Computed values

Cd3HgSe4 (R3m) by r²SCAN0 => calculated smallest direct gap 1.750 eV
InGa₄PAs₄ (R3m) by r²SCAN => calculated smallest direct gap 0.542 eV
zirconium(IV) selenide (C2/m), in the unit cell of ZrS₂ by MGGAC => calculated smallest direct gap 0.830 eV [observed: unstrained ZrSe2 (P-3m1): smallest direct gap 1.61 eV]
wurtzite-stannite MgCu₂SiS₄, (001)-plane biaxial strain: +1% by r²SCAN0 => calculated smallest direct gap 4.020 eV [observed: unstrained MgCu2SiS4 (orthorhombic, Pmn21): band gap 3.2 eV]
In₂Al₃As₃P₂ (R3m), (0001)-plane biaxial strain: +1% by r²SCAN => calculated smallest direct gap 1.782 eV
Na₃LuO₃ (Pm3̄m) by HSE => calculated smallest direct gap 3.126 eV, hole mass (harmonic mean over directions) 0.699 m_e
MgPbP₂O₈ (C2/m) by HSE => calculated smallest direct gap 2.824 eV
Pb2MgSnTe4 (R-3m) by LDA => calculated smallest direct gap 0.379 eV
ScBa₂TaO₆ (Amm2) by HSE => calculated smallest direct gap 3.015 eV [observed: ScBa2TaO6 (Fm-3m): band gap 4.66 eV (powder, diffuse reflectance)]
TiF4 (Fdd2) by HSE => calculated smallest direct gap 6.723 eV
MgCdZn₂S₄ (P4̄2m) by DD-RSH-CAM+SOC => calculated smallest direct gap 3.816 eV
NaNbN₂ (R3̄m) by GLLB-SC => calculated smallest direct gap 2.684 eV
Sn₂Pb₃Se₂Te₃ (R3m) by GGA-PBEsol (remark: doubtful: the gap is so narrow that the bands may be crossed or inverted) => calculated smallest direct gap 0.124 eV
InAl₃Sb₄ (I4̄2m), (100)-plane biaxial strain: +2% by MVS => calculated smallest direct gap 1.883 eV
Sr₄Au₄As₃P (Imm2), (001)-plane biaxial strain: -1.5% by HSE => calculated smallest direct gap 0.794 eV, energy relative to the unstrained cell 2.604 meV/atom, mean in-plane stress, positive in tension -1.096 GPa
calcium dioxide (C2/c), uniaxial [010] strain of +1% by DD-RSH-CAM => calculated smallest direct gap 7.976 eV
Pb₇SnS₈ (Fm3̄m) by HSE => calculated smallest direct gap 0.395 eV, hole mass (harmonic mean over directions) 0.098 m_e
Ba₂SrHf₂O₇ (I4/mmm) by GGA-PBEsol => calculated smallest direct gap 3.679 eV
MgCdSi2As4 (I-4), -1.2% uniaxial strain along [110] by PBE0-1/3 => calculated smallest direct gap 3.017 eV
Si₇C (Pmm2) by HSE => calculated smallest direct gap 0.265 eV
In2Al4P3Sb3 (P3m1) by HSE => calculated smallest direct gap 0.246 eV
Sc5InN6 (Pmmm) by HSE => calculated smallest direct gap 1.487 eV
H₃F₂ (P1) by DD-r²SCANH => calculated smallest direct gap 15.24 eV
RbBrF6 (R-3m), on the lattice of KBrF6 by rMS-RPBEl => calculated smallest direct gap 4.077 eV
Ba2CuO2F (R-3m) by HSE => calculated smallest direct gap 3.989 eV, shear modulus (Hill average) 14.02 GPa, Young's modulus (Hill average) 38.33 GPa, elastic constant C11 77.68 GPa, elastic constant C12 49.93 GPa, elastic constant C13 34.51 GPa
BSi₂P (I4̄2d), P = 8 GPa by r²SCAN => calculated smallest direct gap 0.449 eV
HfTi2GeO8 (Imm2) by BEEF-vdW => calculated smallest direct gap 1.508 eV
SrPdF₆ (R3̄) by CAM-B3LYP => calculated smallest direct gap 8.011 eV
WSTe (P3̄m1), (0001)-plane biaxial strain: +0.8% by LDA (remark: doubtful: the gap is so narrow that the bands may be crossed or inverted) => calculated smallest direct gap 1.399 eV
Zn₅S₃Te₂ (I4̄m2) by LDA => calculated smallest direct gap 0.883 eV
Ag₂HgSiSe₃Te (Cm), (001)-plane biaxial strain: +0.75% by HSE => calculated smallest direct gap 0.840 eV, energy relative to the unstrained cell 0.452 meV/atom, mean in-plane stress, positive in tension 0.358 GPa
NaAlSe2 (C2), +1.2% uniaxial strain along [010] by RS-DDH => calculated smallest direct gap 5.087 eV